SnPtTe4 in P2/m by DFT-r2SCAN => mean atomic volume 28.7 Å^3/atom
wurtzite BN, -2.4% [11̄00] uniaxial strain by DFT-PBEsol => mean atomic volume 5.8 Å^3/atom [experimental value: unstrained BN (F-43m): volume = 5.91 Å³/atom (diffraction)]